DFT results

NiIn2SnO6 (R3) was studied in SevenNet-l3i5 (machine-learned potential), where its bulk elastic modulus equals 149 GPa. Sn2Ge3Te5 (R-3m, #166) was studied in PET-OMat-S (machine-learned potential), where its bulk elastic modulus equals 41 GPa. Within DFT (PBEsol), Sc2BiSe (Pmmn, #59) is found to have a bulk elastic modulus of 75 GPa. WB2 (R-3m) was studied in DFT (PBEsol), where its bulk elastic modulus equals 324 GPa. As measured, WB2 (P63/mmc) has a bulk modulus of 349 GPa (powder, ultrasonic). Fe3Co3Pt2Ni2 (P4mm, #99) was studied in EAM (force field) (remark: doubtful: it relaxed to a cell whose proportions differ from the given one's by over 8%), where its bulk elastic modulus equals 199 GPa. Within SevenNet-0 (machine-learned potential), CaLu3Se4 (Cmmm) is found to have a bulk elastic modulus of 74 GPa. Pt2NiAgCu8 (P2/m, #10) was studied in EAM (force field), where its bulk elastic modulus equals 128 GPa. ZrRuFeSn (F-43m, #216) was studied in optPBE-vdW, where its bulk elastic modulus equals 177 GPa.